Calculated properties

With PBE+D3, we obtain for Sn₃La (Pm-3m) (constrained to the LaPb₃ lattice) a νH of 0.289, a polycrystalline longitudinal sound velocity of 3.108 km s⁻¹, a speed of sound (shear waves, polycrystal) of 1.694 km s⁻¹ and a Debye temperature from elastic wave velocities of 181.0 K. As measured, unstrained Sn3La (Pm-3m) has a Debye temperature of 205 K (calorimetric, experimental value quoted from Bucher et al.).

With MACE-MPA-0 (machine-learned potential), we obtain for AuInO (Cmme) (ε_biax = -2.25% in the (001) plane) an E_strained − E_unstrained of 2.998 meV/atom and a mean in-plane stress σ∥ (positive = tensile) of -1.004 GPa.

With r²SCAN, we obtain for beta′-ZnAg (Pm-3m) a volume of 15.5 Å³/atom. Experiment gives ZnAg (Pm-3m) a volume of 15.72 Å³/atom (diffraction).

Calculations on GeTiO3 (Pm-3m) with PBE yield a νH of 0.301, a polycrystalline longitudinal sound velocity of 7.796 km s⁻¹, a speed of sound (shear waves, polycrystal) of 4.157 km s⁻¹ and a Debye temperature from elastic wave velocities of 609.2 K.

With PBE, we obtain for CuNaH₂S₂ (Pccm) a conduction-band effective mass of 0.34 m_0.

With SCAN, we obtain for MgTiO3 (P4mm) (at 15 GPa) a calculated direct band gap of 3.669 eV. As measured, MgTiO3 (R-3) at ambient pressure has a band gap of 3.7 eV (298 K).

With PBEsol, we obtain for TiO₂ (Fd-3m) (ε_biax = +1.2% in the (001) plane) a conduction-band effective mass of 0.93 m_0. Measurements on unstrained TiO2 (anatase, I41/amd) find an electron mass of 1 m_e (smallest effective mass, slightly oxygen-deficient).

With rev-vdW-DF2, we obtain for PbZnO₂ (P4mm) a volume of 16.4 Å³/atom.

With LDA, we obtain for Ag3Cu3Sn2 (Amm2) a calculated VBM–CBM gap of 0.00 eV.

Calculations on AlPtTa₃Nb₃ (R3) (ε_biax = +1.5% in the (0001) plane) with PBEsol yield an electronic density of states near the Fermi level (within about 0.2 eV) of 1.325 states/eV per atom, an E_strained − E_unstrained of 6.471 meV/atom and a mean in-plane stress σ∥ (positive = tensile) of 4.232 GPa.

Calculations on NiPtRu₂ (P2/m) (under an applied pressure of 6 GPa) with optB88-vdW yield a volume of 13.4 Å³/atom.

Calculations on GaPdV (Amm2) with PBE yield a volume of 14.9 Å³/atom.